{"compound": "Na3AlP2", "space_group": "Ibam", "method": "DD-RSH-CAM", "calculated energy band gap [eV]": 2.66}
{"compound": "AuBrCl2Cs", "space_group": "I4/mmm", "method": "HSE06", "calculated energy band gap [eV]": 1.09}
{"compound": "NaCaF3", "space_group": "R3c", "method": "HSE06", "calculated energy band gap [eV]": 8.96}
{"compound": "LaRhGe (lanthanum rhodium germanide)", "space_group": "I41md", "method": "r2SCAN", "calculated energy band gap [eV]": 0.00}
{"compound": "LiZnAs (lithium zinc arsenide)", "space_group": "P4/nmm", "method": "DD-RSH-CAM with spin-orbit coupling", "calculated energy band gap [eV]": 1.52, "experiment": "LiZnAs (F-43m): band gap 1.51 eV (300 K, optical absorption edge)"}
{"compound": "CsCu3Te2 (cesium copper telluride)", "space_group": "P-3m1", "method": "HSE06", "calculated energy band gap [eV]": 2.03}
{"compound": "La2IrAs (lanthanum iridium arsenide)", "space_group": "R-3m", "method": "r2SCAN+rVV10", "calculated energy band gap [eV]": 0.00}
{"compound": "anti-Ruddlesden–Popper As2Ba4O", "space_group": "I4/mmm", "method": "G0W0 with spin-orbit coupling", "calculated energy band gap [eV]": 1.54}
{"compound": "Cs2Rb3AgSb2", "space_group": "R-3m", "method": "HSE06", "calculated energy band gap [eV]": 1.52}
{"compound": "Bi2Cl4HgSe2", "space_group": "C2/m", "method": "r2SCAN", "calculated energy band gap [eV]": 1.87}
{"compound": "BeNa2O4Si", "space_group": "I-4", "method": "HSE06", "calculated energy band gap [eV]": 6.66}
{"compound": "NaAgTiF6 (sodium silver titanium fluoride)", "space_group": "P312", "method": "HSE06", "calculated energy band gap [eV]": 4.27}